DFT results

crystal & symmetry & case & lab value & theory & remark & result \\
\hline
hexagonal-diamond germanium & P6$_{3}$/mmc & (0001) in-plane biaxial strain of +1.6% & - & Tersoff (force field) & - & strain energy E$_{s}$ 6.442 meV per atom; half-trace of the in-plane stress tensor (compression negative) 2.774 GPa \\
SrSb$_{2}$SnO$_{6}$ & R3 & - & - & B1WC & - & theoretical electronic band gap 4.15 eV \\
L10 VIr & P4/mmm & - & - & GGA-PBEsol & - & softest optical mode frequency at q = 0 (negative if unstable) 179.9 cm-1 \\
SrCaO2 & R-3m & - & - & vdW-DF2 & - & volume 16.4 Å^3/atom \\
Ti$_{4}$MoAl & P4/mmm & - & - & OFR2 & - & electronic density of states near the Fermi level (within about 0.2 eV) 1.238 states/eV per atom \\
iron orthoniobate & Cmmm & - & - & HSE06 hybrid DFT & not the ground state & shear modulus (VRH average) 103.7 GPa; isotropic Young's modulus in the Voigt–Reuss–Hill (VRH) scheme 267.3 GPa; maximum local spin moment 4.197 μ_B; ν$_{VRH}$ 0.289; v$_{L}$ (polycrystal) 8.105 km s⁻¹; v$_{t}$ (polycrystal) 4.414 km s⁻¹ \\
ordered In$_{0.5}$Al$_{0.5}$P$_{0.75}$As$_{0.25}$ & P3m1 & with the lattice vectors of Ga$_{2}$Al$_{2}$P$_{3}$As & - & LDA (VWN) & - & theoretical electronic band gap 0.80 eV \\
TiGaSi & Cmcm & - & - & HISS & - & electronic density of states near the Fermi level (within about 0.2 eV) 0.303 states/eV per atom; shear modulus (VRH average) 104.7 GPa; isotropic Young's modulus in the Voigt–Reuss–Hill (VRH) scheme 251.0 GPa; ν$_{VRH}$ 0.199; v$_{L}$ (polycrystal) 7.106 km s⁻¹; v$_{t}$ (polycrystal) 4.354 km s⁻¹ \\
InScO$_{2}$ & R$\bar{3}$m & - & - & DFT-LDA & - & θ$_{D}$ from elastic constants 399.7 K \\
Ir$_{2}$CuZn & P4mm & uniaxial ε_[100] = +1.5%, ε$_{⊥}$ = 0 & - & optB88-vdW & - & theoretical electronic band gap 0.00 eV \\
GaGeSb & R$\bar{3}$m & - & - & r2SCAN meta-GGA & - & formation energy per atom -0.06 eV/atom \\
rhombohedral perovskite potassium niobium oxide & - & (11$\bar{2}$0) in-plane biaxial strain of +1% & unstrained KNbO3 (Amm2): electronic permittivity 4.69, refractive index 2.3 & GGA-PBEsol & - & softest optical mode frequency at q = 0 (negative if unstable) 166.5 cm-1; ε$_{∞}$ (isotropic average) 5.394; long-wavelength index of refraction (isotropic average) 2.322 \\
beta-GaS & P63/mmc & - & volume 21.57 Å³/atom (diffraction) & rVV10 & - & volume 22.3 Å^3/atom \\
NaTlSeTe & I2$_{1}$2$_{1}$2$_{1}$ & - & - & SevenNet-0 (machine-learned potential) & doubtful: it relaxed to a cell whose proportions differ from the given one's by over 8% & softest optical mode frequency at q = 0 (negative if unstable) 35.55 cm-1 \\
SrHfV2O8 & C2/m & +1.5% uniaxial strain along [001] & - & PET-OMat-S (machine-learned potential) & - & volume 16.2 Å^3/atom \\
Sr$_{3}$In & P4/mmm & - & - & r2SCAN meta-GGA & - & room-temperature resistivity 32.5 micro-ohm cm \\
Gd$_{3}$HfO & P$\bar{4}$m2 & - & - & HSE06 hybrid DFT & doubtful: the cells may be in different spin or electronic states, so their differences needn't come from the stated change & electronic density of states near the Fermi level (within about 0.4 eV) 0.604 states/eV per atom \\
ZrVRu$_{2}$ & P4/mmm & - & - & HSE06 hybrid DFT & - & formation energy per atom -0.50 eV/atom \\
Mg2ScPd2 & C2/m & - & - & WC & - & formation energy per atom -0.62 eV/atom \\
SrThF$_{6}$ & Fm$\bar{3}$m & - & - & HSE06 hybrid DFT & - & K$_{0}$ 45 GPa \\
Zn5SSe2Te2 & R3m & - & - & M05 & - & theoretical electronic band gap 2.35 eV \\
Ti$_{2}$N$_{2}$Se & P$\bar{3}$m1 & - & - & AM05 & - & electronic density of states near the Fermi level (within about 0.2 eV) 0.173 states/eV per atom \\
Mg$_{2}$Cd$_{2}$Zn$_{2}$Te$_{5}$Se & Pm & - & - & GGA-PBEsol & - & v$_{L}$ (polycrystal) 3.529 km s⁻¹; v$_{t}$ (polycrystal) 1.727 km s⁻¹; θ$_{D}$ from elastic constants 184.7 K \\
TiCuGe & P4/nmm & - & - & SevenNet-l3i5 (machine-learned potential) & - & formation energy per atom -0.48 eV/atom \\
molybdenum dinitride & P6$_{3}$/mmc & under uniaxial strain of -1.2% in the [11$\bar{2}$0] direction & - & r2SCAN meta-GGA & - & volume 9.4 Å^3/atom \\
TaRuN$_{2}$ & Pmm2 & - & - & HSE06 hybrid DFT & - & volume 11.1 Å^3/atom \\
Sc$_{2}$ZrN$_{3}$ & I4/mmm & - & - & vdW-DF-C09 & doubtful: it includes the strain energy of another functional's geometry & formation energy per atom -2.44 eV/atom \\
Zn$_{6}$S$_{2}$SeTe$_{3}$ & P3m1 & - & - & r2SCAN meta-GGA & - & electron effective mass m* 0.15 m_0 \\
PbZnS$_{2}$ & Pmn2$_{1}$ & - & - & r²SCAN+rVV10 & - & volume 25.3 Å^3/atom \\
Y$_{6}$ZnGeN$_{8}$ & P$\bar{4}$2m & - & - & GW (G₀W₀@HSE06) & - & theoretical smallest valence-to-conduction band gap at the same k-point 1.465 eV \\
vacancy-ordered double perovskite rubidium hexabromotitanate(IV) & - & - & formation enthalpy -1517 kJ/mol & PET-OMAD-S (machine-learned potential) & - & formation energy per atom -1.62 eV/atom \\
BaGeP$_{2}$ & I$\bar{4}$2d & - & - & DFT-LDA & doubtful: the gap is so narrow that the bands may be inverted & electron effective mass m* 0.32 m_0 \\